Computed values

| formula | space group | case | experiment | functional | remark | result |
|---|---|---|---|---|---|---|
| CrFe5In2 | I4/mmm | - | - | DFT-PBEsol | - | formation energy 0.19 eV atom⁻¹ |
| LaTeF | P4/nmm | - | - | SevenNet-l3i5 (machine-learned potential) | - | isotropic shear modulus μ (Hill approximation) 26.37 GPa; Young's modulus (Voigt–Reuss–Hill average) 69.85 GPa; elastic constant C$_{11}$ 105.2 GPa; elastic constant C$_{12}$ 64.43 GPa; elastic constant C$_{13}$ 49.65 GPa; elastic constant C$_{33}$ 75.62 GPa |
| Ga$_{3}$BP$_{4}$ | I$\bar{4}$2m, No. 121 | 6 GPa | - | GLLB-SC | - | electron effective mass 0.31 m0 |
| BeSiP$_{2}$ | Amm2, No. 38 | - | - | DFT-HSE06 | - | calculated E$_{g}$ 0.71 eV |
| BaPdS$_{2}$ | Cmcm, No. 63 | (001) biaxial strain, ε = -1% | - | DFT-r2SCAN | - | electron effective mass 0.57 m0 |
| LaLuO3 | Imma | - | - | DFT-r2SCAN | - | polycrystalline transverse sound velocity 2.930 km s⁻¹; Debye temperature from elastic wave velocities 396.5 K |
| TiBi$_{2}$FeO$_{6}$ | R$\bar{3}$, No. 148 | (0001) in-plane biaxial strain of +3%, no out-of-plane cell relaxation | - | LDA+U | - | magnetic moment 0.40 μB/atom |
| Hf2N2Se | P63/mmc | -1.6% biaxial strain in the (0001) plane | - | mBJ | - | reciprocal of the direction-averaged inverse hole effective mass 0.578 m0 |
| Cu8InSn2 | C2/m | - | - | DFT-HSE06 | - | volume per atom 14.9 A^3/atom |
| NbVN$_{2}$ | P$\bar{6}$m2, No. 187 | - | - | MS2 | doubtful: it includes the strain energy of another functional's geometry | energy per atom referenced to the Imm2 atomic arrangement 11.34 meV per atom |
| NaBaHfNbO6 | F-43m | - | - | SevenNet-0 (machine-learned potential) | - | compression modulus 168 GPa |
| La$_{3}$YLu$_{2}$O$_{9}$ | P3m1, No. 156 | (10$\bar{1}$0) in-plane biaxial strain of -3%, no out-of-plane cell relaxation | - | DFT-HSE06 | - | calculated E$_{g}$ 5.27 eV |
| Ag$_{2}$PbSe$_{3}$ | Cmc2$_{1}$, No. 36 | - | - | TASK | - | density of electronic states g(E) within roughly 0.4 eV on either side of the Fermi level 0.410 states/eV per atom |
| vanadium dioxide (VO$_{2}$) | I4$_{1}$/amd, No. 141 | - | VO2 (P21/c): volume 9.84 Å³/atom (diffraction) | DFT-r2SCAN | - | volume per atom 10.8 A^3/atom |
| NpRh$_{2}$Ge$_{2}$ | I4/mmm, No. 139 | +4.5% strain along [001], no Poisson relaxation | - | DFT-HSE06 | - | calculated E$_{g}$ 0.00 eV |
| Mo4NiGaS8 | F-43m | - | - | DFT-HSE06 | doubtful: it includes the strain energy of another functional's geometry | formation energy -0.81 eV atom⁻¹ |
| Co$_{5}$Ge | P$\bar{3}$m1, No. 164 | 5 GPa | - | DFT-r2SCAN | - | magnetic moment 1.45 μB/atom |
| Zr$_{3}$Pt$_{2}$Si$_{4}$ | C2/m, No. 12 | - | - | BLYP | - | density of electronic states g(E) within roughly 0.2 eV on either side of the Fermi level 0.332 states/eV per atom |
| VCo$_{6}$Ge | P4/mmm, No. 123 | (001) biaxial strain, ε = -1% | - | DFT (LDA) | - | density of electronic states g(E) within roughly 0.2 eV on either side of the Fermi level 1.413 states/eV per atom; spin polarization near E$_{F}$ -16.44 %; maximum spin magnetic moment on a single atom 1.165 Bohr magnetons |
| C$_{6}$H$_{8}$O$_{2}$ | C2/c, No. 15 | 4 GPa | - | HSE06+D3(BJ) | - | calculated E$_{g}$ 3.19 eV |
| krypton (Kr) | Fm$\bar{3}$m, No. 225 | - | a = 5.72 Å (fcc); Kr (fcc, Fm-3m): density 3.07 g/cm³ | HSE06+D3 | - | a 6.021 Å; crystallographic density D$_{x}$ 2.551 g/cc; average nearest-neighbour interatomic distance 4.257 Å; minimum distance from Kr to any other atom 4.257 Å |
| SnPbAs2 | R3m | on the lattice of SnSbAs2 | - | DFT (LDA) | - | compression modulus 50 GPa |
| 6H-zinc sulfide | P6$_{3}$mc, No. 186 | uniaxially strained by -1.5% along [11$\bar{2}$0] | unstrained ZnS (phase not stated): hole mass 0.57 m_e (weighted average) | DFT-PBEsol | - | reciprocal of the direction-averaged inverse hole effective mass 0.427 m0; ΔE vs. the undeformed cell 1.357 meV per atom; σ$_{uniaxial}$ (tensile > 0) -1.443 GPa |
| Sr$_{2}$CrNbO$_{6}$ | C2/m, No. 12 | (001)-layered antiferromagnetic order | - | DFT-HSE06 | - | magnetic moment 0.00 μB/atom |